DFT results

Within HSE06 hybrid DFT, tetragonal Be(OH)2 (P41212, #92) is found to have a calculated smallest direct band-gap energy Eg,dir of 7.47 eV and a calculated band gap with SOC of 7.47 eV. rhombohedral Te2Se (R3m, #160) was studied in HSE06 hybrid DFT, where its calculated smallest direct band-gap energy Eg,dir equals 0.97 eV, its calculated band gap with SOC equals 0.41 eV and its calculated smallest direct gap including spin–orbit coupling (SOC) equals 0.56 eV. Within HSE06 hybrid DFT, monoclinic Rb3LaU2Te6 (C2/m, #12) is found to have a calculated smallest direct band-gap energy Eg,dir of 1.44 eV. C8H18N3OP (P-1) was studied in HSE06 hybrid DFT, where its calculated smallest direct band-gap energy Eg,dir equals 6.59 eV and its calculated band gap with SOC equals 6.56 eV. Within HSE06 hybrid DFT, monoclinic AgCrP2O7 (P21/c, #14) is found to have a calculated smallest direct band-gap energy Eg,dir of 4.83 eV. Within HSE06 hybrid DFT, orthorhombic C5H2N4 (Pca21, #29) is found to have a calculated smallest direct band-gap energy Eg,dir of 3.41 eV and a calculated band gap with SOC of 3.41 eV. Rb3Bi2Cl6F3 (P-3m1) was studied in HSE06 hybrid DFT, where its calculated smallest direct band-gap energy Eg,dir equals 4.15 eV, its calculated band gap with SOC equals 3.28 eV and its calculated smallest direct gap including spin–orbit coupling (SOC) equals 3.34 eV. Within HSE06 hybrid DFT, monoclinic C8H4O4Sn (C2, #5) is found to have a calculated smallest direct band-gap energy Eg,dir of 3.45 eV, a calculated band gap with SOC of 3.42 eV and a calculated smallest direct gap including spin–orbit coupling (SOC) of 3.44 eV. monoclinic RhSi3P3 (P21, #4) was studied in HSE06 hybrid DFT, where its calculated smallest direct band-gap energy Eg,dir equals 2.04 eV and its calculated band gap with SOC equals 1.77 eV. Within r²SCAN+rVV10, triclinic NaTlHg2Cl8 (P-1, #2) is found to have a calculated smallest direct band-gap energy Eg,dir of 2.32 eV and a calculated band gap with SOC of 2.09 eV. Within HSE06 hybrid DFT, monoclinic Ag2PS3 (P21/c, #14) is found to have a calculated smallest direct band-gap energy Eg,dir of 3.06 eV and a calculated band gap with SOC of 2.98 eV. Within HSE06 hybrid DFT, orthorhombic Bi6O7Cl3F (Pnma, #62) is found to have a calculated smallest direct band-gap energy Eg,dir of 3.99 eV, a calculated band gap with SOC of 3.41 eV and a calculated smallest direct gap including spin–orbit coupling (SOC) of 3.48 eV. Within GW (G0W0 from r²SCAN), Ga3AlN4 (P-43m) is found to have a calculated smallest direct band-gap energy Eg,dir of 4.02 eV, a quasiparticle weight at the valence band maximum of 0.79, a CBM quasiparticle weight Z of 0.82, a calculated band gap with SOC of 4.01 eV and a calculated smallest direct gap including spin–orbit coupling (SOC) of 4.01 eV. Measurements on Al0.25Ga0.75N (alloy) find an optical gap of 4.2 eV (film, nanostructure, 10 K, approximate absorption edge, waveguide layer in GaN quantum dot heterostructure, photoluminescence excitation). Measurements on Ga3AlN4 (alloy, P63mc) find a band gap of 3.95 eV (film, 106 nm, 300 K, spectroscopic ellipsometry). Within HSE06 hybrid DFT, tetragonal NaBaAgGeS4 (I-4, #82) is found to have a calculated smallest direct band-gap energy Eg,dir of 2.73 eV and a calculated band gap with SOC of 2.71 eV. Within HSE06 hybrid DFT, monoclinic Ba2CaUO6 (P21/c, #14) is found to have a calculated smallest direct band-gap energy Eg,dir of 4.15 eV, a calculated band gap with SOC of 3.81 eV and a calculated smallest direct gap including spin–orbit coupling (SOC) of 3.82 eV. Within HSE06 hybrid DFT, triclinic V4O7 (P-1, #2) is found to have a calculated smallest direct band-gap energy Eg,dir of 1.65 eV. As measured, it has a band gap of 0.15 eV. monoclinic C2H8CuMoN2O4 (P21/c, #14) was studied in HSE06 hybrid DFT, where its calculated smallest direct band-gap energy Eg,dir equals 4.40 eV. tetragonal Ag2MgTiSe4 (I-4, #82) was studied in HSE06 hybrid DFT, where its calculated smallest direct band-gap energy Eg,dir equals 2.40 eV and its calculated band gap with SOC equals 2.01 eV. Within r²SCAN+rVV10, monoclinic LiCl5 (Cm, #8) is found to have a calculated smallest direct band-gap energy Eg,dir of 2.37 eV. Within HSE06 hybrid DFT, NaV3O7 (C2) is found to have a calculated smallest direct band-gap energy Eg,dir of 2.36 eV. monoclinic LiBaPrO3 (P21/m, #11) was studied in HSE06 hybrid DFT (remark: 4f levels left out), where its calculated smallest direct band-gap energy Eg,dir equals 4.16 eV. orthorhombic YTaCo2Sb2 (Pmn21, #31) was studied in HSE06 hybrid DFT, where its calculated smallest direct band-gap energy Eg,dir equals 1.40 eV, its calculated band gap with SOC equals 1.34 eV and its calculated smallest direct gap including spin–orbit coupling (SOC) equals 1.40 eV. monoclinic C12H14AgF6N6Sb (C2/c, #15) was studied in HSE06 hybrid DFT, where its calculated smallest direct band-gap energy Eg,dir equals 3.13 eV, its calculated band gap with SOC equals 3.11 eV and its calculated smallest direct gap including spin–orbit coupling (SOC) equals 3.13 eV. triclinic C17H12FNO (P-1, #2) was studied in HSE06 hybrid DFT, where its calculated smallest direct band-gap energy Eg,dir equals 3.52 eV and its calculated band gap with SOC equals 3.51 eV.